Q: What does SCAN give for Zr4V2C3 [P31m]?
A: The volume is 14.9 Å³/atom.

Task: estimate the PET-MAD-S 1.6 (machine-learned potential) result for Ca2In [I4/mmm].
Answer: volume 33.3 Å³/atom
In the lab, Ca2In (Pnma) shows a volume of 32.53 Å³/atom (diffraction).

Q: What does PBEsol give for BaSr3O4 [Pm-3m] (biaxially strained by -2% in the (001) plane)?
A: The volume is 17.5 Å³/atom.

Task: estimate the MS1 result for Y2CS [R3m] (biaxially strained by -1.5% in the (11-20) plane).
Answer: volume 18.9 Å³/atom

Task: estimate the LDA result for BiAlF6 [R-3].
Answer: volume 12.7 Å³/atom

Q: What does HSE06 give for Pt2B [Pnnm]?
A: The volume is 12.9 Å³/atom.

Task: estimate the PBEsol result for NbPt [P2/m].
Answer: volume 15.9 Å³/atom

Q: What does PET-OMat-S (machine-learned potential) give for rock salt InN [Fm-3m]?
A: The volume is 13.1 Å³/atom.
When InN (P63mc) is measured, the volume is 15.39 Å³/atom (diffraction).